Calculated properties

Compound; Space group; Case; Method; Result; measured
Sc8Ta; #139; (001) surface plane, 4.5-Å-thick slab; DFT (PBEsol); γ_surf 1.2 J m⁻²; -
CrTaC2; #123; (110) surface plane, 10.8-Å-thick slab; DFT (LDA); "density of states N(E) averaged over approximately EF ± 0.2 eV 0.846 states/eV per atom; electron spin polarization in an energy window around EF 12.76 %; largest single-site spin moment (m_max) 1.481 μ_B"; -
V5B2P; I4/mcm; neutral P-on-V antisite (14-fold site), 32-atom cell; DFT (r2SCAN); density of states N(E) averaged over approximately EF ± 0.4 eV 0.434 states/eV per atom; -
HfSiO4; I41/amd; -; DFT (r2SCAN); volume per atom 11 Å³ per atom; volume 10.73 Å³/atom (diffraction)
As2SSe2; #166; ultrathin sheet, layer count 3; r2SCAN+D3(BJ); cleaving energy 0.3 J m⁻²; -
herzenbergite (SnS); -; rhodium incorporated on the tin sublattice (Rh_Sn), 1 of 16 replaced; DFT (LDA); calculated highest occupied to lowest unoccupied eigenvalue gap 0.029 eV; -
Mg2AgInSe4; #121; gallium incorporated on the indium sublattice (Ga_In), 1 of 5 replaced; DFT (r2SCAN); "calculated largest energy gap near the Fermi level 1.770 eV; calculated highest occupied to lowest unoccupied eigenvalue gap 1.770 eV"; -
LaCrP2O8; #147; silicon incorporated on the phosphorus sublattice (Si_P), 1 of 6 replaced; DFT (PBEsol); substitution energy 0.1 eV; -